{"formula": "orthorhombic GeLiNbO5", "sg": "Pnma", "case": "-1% uniaxial strain along [100]", "xc": "GGA-PBE", "unit cell dimension a [Å]": 7.781, "lattice constant b [Å]": 6.780, "c [Å]": 7.635, "density ρ [g cm⁻³]": 4.164, "⟨d_NN⟩ [Å]": 1.812, "smallest first-neighbour distance of oxygen [Å]": 1.760, "experiment": "GeLiNbO5 (Pnma): a = 7.738, b = 6.706, c = 7.512 Å (diffraction, on the paper's own axes)"}
{"formula": "orthorhombic ordered Mg0.5Zn0.5O", "sg": "Pmn21", "case": "+3% uniaxial strain along [001]", "xc": "GGA-PBE", "unit cell dimension a [Å]": 3.272, "lattice constant b [Å]": 5.622, "c [Å]": 5.398, "density ρ [g cm⁻³]": 4.069, "⟨d_NN⟩ [Å]": 1.995, "smallest first-neighbour distance of zinc [Å]": 2.002}
{"formula": "trigonal N3TiZr2", "sg": "P-3m1", "xc": "GGA-PBEsol", "unit cell dimension a [Å]": 3.149, "c [Å]": 7.680, "density ρ [g cm⁻³]": 6.859, "⟨d_NN⟩ [Å]": 2.207, "smallest first-neighbour distance of titanium [Å]": 2.161, "longest Ti–X distance (X = first-shell neighbor) [Å]": 2.161}
{"formula": "orthorhombic Ag3In3Sn2", "sg": "Pmm2", "xc": "r²SCAN", "unit cell dimension a [Å]": 4.506, "lattice constant b [Å]": 6.355, "c [Å]": 6.519, "density ρ [g cm⁻³]": 8.055, "⟨d_NN⟩ [Å]": 2.904, "smallest first-neighbour distance of silver [Å]": 2.813}
{"formula": "AgMnF4", "sg": "Pbcn", "xc": "PBE+U", "unit cell dimension a [Å]": 5.058, "lattice constant b [Å]": 5.833, "c [Å]": 11.89}
{"formula": "hexagonal manganese bismuth", "sg": "P63/mmc", "xc": "GGA-PBEsol", "unit cell dimension a [Å]": 4.217, "c [Å]": 5.631, "density ρ [g cm⁻³]": 10.11, "⟨d_NN⟩ [Å]": 2.812, "smallest first-neighbour distance of bismuth [Å]": 2.812, "longest Bi–X distance (X = first-shell neighbor) [Å]": 2.812, "experiment": "a = 4.27, c = 6.15 Å (NiAs type), density = 8.8 g/cm³ (hexagonal)"}
{"formula": "orthorhombic ordered InTe0.5S0.5", "sg": "Ima2", "case": "at 3 GPa", "xc": "r²SCAN", "unit cell dimension a [Å]": 6.729, "lattice constant b [Å]": 8.010, "c [Å]": 8.029, "density ρ [g cm⁻³]": 5.976, "⟨d_NN⟩ [Å]": 2.781, "smallest first-neighbour distance of tellurium [Å]": 2.801}
{"formula": "tetragonal GST124", "sg": "I-4m2", "xc": "LDA", "unit cell dimension a [Å]": 5.984, "c [Å]": 11.80, "density ρ [g cm⁻³]": 6.495, "⟨d_NN⟩ [Å]": 2.949, "experiment": "GeSb2Te4 (stable, layered, R-3m): density = 6.467 g/cm³ (calculated from lattice parameters)"}
{"formula": "hexagonal Fe3Mn3ScSn6", "sg": "P6mm", "xc": "GGA-PBE", "unit cell dimension a [Å]": 5.406, "c [Å]": 8.955, "density ρ [g cm⁻³]": 7.983, "⟨d_NN⟩ [Å]": 2.744, "smallest first-neighbour distance of tin [Å]": 2.704, "longest Sn–X distance (X = first-shell neighbor) [Å]": 3.047}
{"formula": "hexagonal HfN2Ta", "sg": "P-6m2", "case": "at 8 GPa", "xc": "GGA-PBEsol", "unit cell dimension a [Å]": 2.992, "c [Å]": 5.468, "density ρ [g cm⁻³]": 15.18, "⟨d_NN⟩ [Å]": 2.190, "smallest first-neighbour distance of hafnium [Å]": 2.229, "longest Hf–X distance (X = first-shell neighbor) [Å]": 2.229}
{"formula": "nevskite (BiSe)", "sg": "P-3m1", "case": "-1% biaxial strain in the (0001) plane", "xc": "r2SCAN+D3(BJ)", "unit cell dimension a [Å]": 4.172, "c [Å]": 23.69, "density ρ [g cm⁻³]": 8.034, "⟨d_NN⟩ [Å]": 2.915, "smallest first-neighbour distance of selenium [Å]": 2.851, "longest Se–X distance (X = first-shell neighbor) [Å]": 3.086, "experiment": "unstrained BiSe (P-3m1): a = 4.179, c = 23.028 Å (powder X-ray diffraction); unstrained BiSe (nevskite, P-3m1): density = 8.31 g/cm³"}
{"formula": "W3MoSe8", "sg": "Pmm2", "case": "+1.5% uniaxial strain along [010]", "xc": "PBE+D3(BJ)", "unit cell dimension a [Å]": 3.278, "lattice constant b [Å]": 12.96, "c [Å]": 5.678, "density ρ [g cm⁻³]": 8.803, "⟨d_NN⟩ [Å]": 2.535, "smallest first-neighbour distance of tungsten [Å]": 2.531}
{"formula": "trigonal HgPb2Se3", "sg": "P-3m1", "case": "at 1.5 GPa", "xc": "GGA-PBE", "unit cell dimension a [Å]": 4.280, "c [Å]": 10.29, "density ρ [g cm⁻³]": 8.665, "⟨d_NN⟩ [Å]": 2.985, "smallest first-neighbour distance of selenium [Å]": 2.913, "longest Se–X distance (X = first-shell neighbor) [Å]": 3.059}
{"formula": "TaVO5", "sg": "P2/m", "case": "+2% biaxial strain in the (001) plane", "xc": "GGA-PBEsol", "unit cell dimension a [Å]": 5.531, "lattice constant b [Å]": 3.492, "c [Å]": 11.71, "density ρ [g cm⁻³]": 4.581, "⟨d_NN⟩ [Å]": 1.787, "smallest first-neighbour distance of oxygen [Å]": 1.659}
{"formula": "wurtzite indium(III) arsenide", "sg": "P63mc", "case": "-1% uniaxial strain along [1-100]", "xc": "GGA-PBE", "unit cell dimension a [Å]": 4.340, "c [Å]": 7.186, "density ρ [g cm⁻³]": 5.338, "⟨d_NN⟩ [Å]": 2.669, "smallest first-neighbour distance of arsenic [Å]": 2.669, "longest As–X distance (X = first-shell neighbor) [Å]": 2.686, "experiment": "unstrained InAs (F-43m): density = 5.66 g/cm³ (given as specific gravity); unstrained InAs (wurtzite, P63mc): a = 4.274 Å"}
{"formula": "orthorhombic F4Mg2NiO", "sg": "Cmc21", "xc": "PBE+U", "unit cell dimension a [Å]": 3.824, "lattice constant b [Å]": 10.01, "c [Å]": 10.27}
{"formula": "beta-quartz silicon dioxide", "xc": "GGA-PBEsol", "unit cell dimension a [Å]": 5.083, "c [Å]": 5.563, "density ρ [g cm⁻³]": 2.404, "⟨d_NN⟩ [Å]": 1.617, "smallest first-neighbour distance of oxygen [Å]": 1.617, "longest O–X distance (X = first-shell neighbor) [Å]": 1.617, "experiment": "a = 5.01, c = 5.47 Å (β-quartz), density = 2.53 g/cm³ (β-quartz, high-temperature form)"}
{"formula": "monoclinic ferric oxychloride", "sg": "P2/c", "case": "+0.5% uniaxial strain along [100]", "xc": "rev-vdW-DF2", "unit cell dimension a [Å]": 3.367, "lattice constant b [Å]": 7.784, "c [Å]": 4.919, "density ρ [g cm⁻³]": 3.724, "⟨d_NN⟩ [Å]": 2.053, "smallest first-neighbour distance of chlorine [Å]": 2.349, "experiment": "unstrained FeOCl (Pmmn): density = 3.606 g/cm³ (single crystal, X-ray density)"}
{"formula": "monoclinic Mo3S4Te4W", "sg": "Pm", "case": "+1.5% biaxial strain in the (001) plane", "xc": "r2SCAN+D3(BJ)", "unit cell dimension a [Å]": 6.118, "lattice constant b [Å]": 3.380, "c [Å]": 12.80, "density ρ [g cm⁻³]": 6.998, "⟨d_NN⟩ [Å]": 2.532, "smallest first-neighbour distance of tungsten [Å]": 2.388}
{"formula": "berthierite (FeS4Sb2)", "sg": "Pnma", "case": "-1.2% biaxial strain in the (001) plane", "xc": "r²SCAN", "unit cell dimension a [Å]": 11.16, "lattice constant b [Å]": 3.600, "c [Å]": 13.99, "density ρ [g cm⁻³]": 5.052, "⟨d_NN⟩ [Å]": 2.361, "smallest first-neighbour distance of iron [Å]": 2.250, "experiment": "FeS4Sb2 (orthorhombic berthierite, Pnma): a = 11.385, b = 3.765, c = 14.147 Å (Pnma setting, powder XRD, on the paper's own axes); unstrained FeS4Sb2 (berthierite, Pnma): density = 4.64 g/cm³"}
{"formula": "monoclinic Hf3O8V", "sg": "C2/m", "case": "+1% uniaxial strain along [010]", "xc": "GGA-PBEsol", "unit cell dimension a [Å]": 9.421, "lattice constant b [Å]": 6.339, "c [Å]": 4.744, "density ρ [g cm⁻³]": 8.375, "⟨d_NN⟩ [Å]": 1.992, "smallest first-neighbour distance of hafnium [Å]": 2.043}
{"formula": "tetragonal Ba2Nb3O9Pb", "sg": "P4/mmm", "case": "at 5 GPa", "xc": "r²SCAN", "unit cell dimension a [Å]": 4.046, "c [Å]": 12.19, "density ρ [g cm⁻³]": 7.529, "⟨d_NN⟩ [Å]": 2.189, "average of the 6 shortest interatomic distances from the Nb site [Å]": 2.026}
{"formula": "monoclinic FeGe2O7Tb", "sg": "C2/m", "xc": "PBE+U", "unit cell dimension a [Å]": 10.87, "lattice constant b [Å]": 8.659, "c [Å]": 6.769, "conventional unit cell angle β [degrees]": 117.4}
{"formula": "PtNi7Ge7Si", "sg": "Cm", "case": "-0.8% biaxial strain in the (001) plane", "xc": "GGA-PBEsol", "unit cell dimension a [Å]": 11.44, "lattice constant b [Å]": 6.853, "c [Å]": 5.411, "density ρ [g cm⁻³]": 8.944, "⟨d_NN⟩ [Å]": 2.329, "smallest first-neighbour distance of germanium [Å]": 2.310}